Computed values

HSE06 run on In7P5Sb2 [P1], neutral antisite P on the Sb sublattice (PSb) (site 1 of 2), 28-atom simulation cell finished: theoretical widest gap in the density of states around E_F = 0.610 eV, theoretical occupied-unoccupied gap = 0.610 eV
r2SCAN+rVV10 run on BiGa14Se7Te13 [P1] finished: theoretical widest gap in the density of states around E_F = 1.262 eV, theoretical occupied-unoccupied gap = 0.000 eV
DSH run on TaNbV2O10 [P1] finished: theoretical widest gap in the density of states around E_F = 4.515 eV, theoretical occupied-unoccupied gap = 4.515 eV
HSE06 run on CeP12Ru4 [Im-3] finished: theoretical widest gap in the density of states around E_F = 0.918 eV, theoretical occupied-unoccupied gap = 0.918 eV [experimental value: optical gap = 0.2 eV (filled skutterudite, optical)]
HSE06 run on FrK2CrO4 [I-42m] (remark: doubtful) finished: theoretical widest gap in the density of states around E_F = 2.194 eV
HSE06 run on La2SnO5 [Pbam] finished: theoretical widest gap in the density of states around E_F = 3.790 eV, theoretical occupied-unoccupied gap = 3.790 eV
HSEsol run on Cd5S4Te2Zn [P3m1], neutral S monovacancy (VS) (site 2 of 4), 36-atom simulation cell finished: theoretical widest gap in the density of states around E_F = 0.669 eV, theoretical occupied-unoccupied gap = 0.669 eV
HSE06 run on rhombohedral Bi2Se3 [R-3m], Zn substituting for Bi, 1 in 14 finished: theoretical widest gap in the density of states around E_F = 0.992 eV, theoretical occupied-unoccupied gap = 0.000 eV [experimental value: undoped Bi2Se3 (R-3m): band gap = 0.3 eV (298 K)]
TASK run on pyrochlore Nd2O7Pt2 finished: theoretical widest gap in the density of states around E_F = 0.856 eV, theoretical occupied-unoccupied gap = 0.856 eV
HSE06 run on AlAs7Ga2In4 [R3m] finished: theoretical widest gap in the density of states around E_F = 0.528 eV, theoretical occupied-unoccupied gap = 0.528 eV
N12 run on skippenite (Bi2Se2Te) [R-3m], Ag substituting for Bi, 1 in 14 finished: theoretical widest gap in the density of states around E_F = 0.820 eV, theoretical occupied-unoccupied gap = 0.000 eV [experimental value: undoped Bi2Se2Te (alloy, R-3m): band gap = 0.25 eV (ARPES at 10-80 K)]
r2SCAN+rVV10 run on MoN3Y [Ama2], neutral Mo monovacancy (VMo), 30-atom simulation cell finished: theoretical widest gap in the density of states around E_F = 0.724 eV, theoretical occupied-unoccupied gap = 0.469 eV
HSE06 run on NiO3Pt [R-3], Cl substituting for O (ClO), site fraction 1/24 (remark: not the ground state; doubtful) finished: theoretical widest gap in the density of states around E_F = 1.991 eV
HSE06 run on LaAuS2 [Pbcm], neutral La vacancy, 32-atom cell finished: theoretical widest gap in the density of states around E_F = 1.850 eV, theoretical occupied-unoccupied gap = 0.000 eV
HSE06 run on Cd4SnGeO8 [F-43m], neutral Sn-on-Ge antisite, 56-atom cell finished: theoretical widest gap in the density of states around E_F = 2.024 eV, theoretical occupied-unoccupied gap = 2.024 eV
HSE03 run on ZnTe [F-43m], Rh substituting for Zn, 1 in 16 (remark: doubtful) finished: theoretical widest gap in the density of states around E_F = 0.984 eV [experimental value: undoped ZnTe (cubic, F-43m): band gap = 2.25 eV (300 K)]
HSE06 run on orthorhombic perovskite barium metatitanate, Ag substituting for Ti (AgTi), site fraction 1/8 finished: theoretical widest gap in the density of states around E_F = 2.248 eV, theoretical occupied-unoccupied gap = 0.000 eV [experimental value: undoped BaTiO3 (perovskite, P4mm): band gap = 3.22 eV]
HSE06 run on silicon(IV) oxide [I-42d], Li substituting for Si (LiSi), doped with 12.5% lithium (remark: doubtful: the cell isn't fully relaxed) finished: theoretical widest gap in the density of states around E_F = 4.486 eV, theoretical occupied-unoccupied gap = 0.374 eV, net spin magnetisation per cell = 3 μ_B, largest single-site spin moment (m_max) = 0.568 μ_B [experimental value: undoped SiO2 (phase not stated): band gap = 8.8 eV (approximate value)]
r2SCAN run on orthorhombic AgCNS [Pnnm], Ge substituting for S, 1 in 8 finished: theoretical widest gap in the density of states around E_F = 1.205 eV [experimental value: AgCNS (C2/c): band gap = 3.4 eV (powder, nanostructure, diffuse reflectance)]
WC run on delafossite AgAlO2 [R-3m], P substituting for Al, 1 in 7 finished: theoretical widest gap in the density of states around E_F = 0.705 eV, theoretical occupied-unoccupied gap = 0.000 eV [experimental value: undoped AgAlO2 (R-3m): optical gap = 3.6 eV (powder, diffuse reflectance)]
PBEsol run on Pt2S3Se, Te substituting for S (site 1 of 3) in a sheet, 5.56% Te finished: theoretical widest gap in the density of states around E_F = 1.471 eV, theoretical occupied-unoccupied gap = 1.471 eV
HISS run on barium indium oxide [C2/m], K substituting for Ba (KBa), doped with 12.5% potassium finished: theoretical widest gap in the density of states around E_F = 3.116 eV, theoretical occupied-unoccupied gap = 3.116 eV, net spin magnetisation per cell = 1 μ_B, largest single-site spin moment (m_max) = 0.676 μ_B [experimental value: Ba2In2O5 (Ima2): optical gap = 2.94 eV (at an unstated temperature, by diffuse reflectance spectroscopy, on a polycrystal)]
r2SCAN+D3(BJ) run on Ga5InSSe5 [Cm], neutral Se monovacancy (VSe) (site 1 of 5), 36-atom simulation cell finished: theoretical widest gap in the density of states around E_F = 0.573 eV, theoretical occupied-unoccupied gap = 0.573 eV
DD-r2SCANH run on CaCu2O4 [Pmna], Zn substituting for Cu (ZnCu), site fraction 1/8 finished: theoretical widest gap in the density of states around E_F = 1.880 eV, theoretical occupied-unoccupied gap = 1.880 eV, net spin magnetisation per cell = 1 μ_B, largest single-site spin moment (m_max) = 0.282 μ_B
HSE06 run on Sn3GeO5 [P21], neutral Sn vacancy (site 3 of 3), 36-atom cell finished: theoretical widest gap in the density of states around E_F = 2.330 eV, theoretical occupied-unoccupied gap = 2.330 eV
PBEsol run on SnGeSi8 [P1] finished: theoretical widest gap in the density of states around E_F = 0.216 eV, theoretical occupied-unoccupied gap = 0.216 eV
HISS run on PbTe2Zn, neutral Pb monovacancy (VPb) in a sheet, 36-atom simulation cell finished: theoretical widest gap in the density of states around E_F = 1.180 eV, net spin magnetisation per cell = 2 μ_B, largest single-site spin moment (m_max) = 0.466 μ_B
HSE06+SOC run on Cs2LiCrI6 [P-3m1], S substituting for I, 1 in 18 (remark: doubtful) finished: theoretical widest gap in the density of states around E_F = 1.348 eV, theoretical occupied-unoccupied gap = 1.348 eV, net spin magnetisation per cell = 8.063 μ_B, largest single-site spin moment (m_max) = 3.258 μ_B, maximum absolute local orbital moment = 0.068 μ_B
MN15 run on I5InPb2 [Fmmm], Tl substituting for In (TlIn), site fraction 1/4 finished: theoretical widest gap in the density of states around E_F = 3.987 eV, theoretical occupied-unoccupied gap = 3.987 eV
LDA run on Ge8SSe2Te5 [P1] finished: theoretical widest gap in the density of states around E_F = 0.348 eV, theoretical occupied-unoccupied gap = 0.348 eV
r2SCAN run on Al4O7Zn [C2/c], neutral O monovacancy (VO) (site 2 of 4), 48-atom simulation cell finished: theoretical widest gap in the density of states around E_F = 3.709 eV, theoretical occupied-unoccupied gap = 3.709 eV
HSE06 run on RaCdSbF [P4/nmm], As substituting for Sb, 1 in 8 finished: theoretical widest gap in the density of states around E_F = 0.834 eV, theoretical occupied-unoccupied gap = 0.834 eV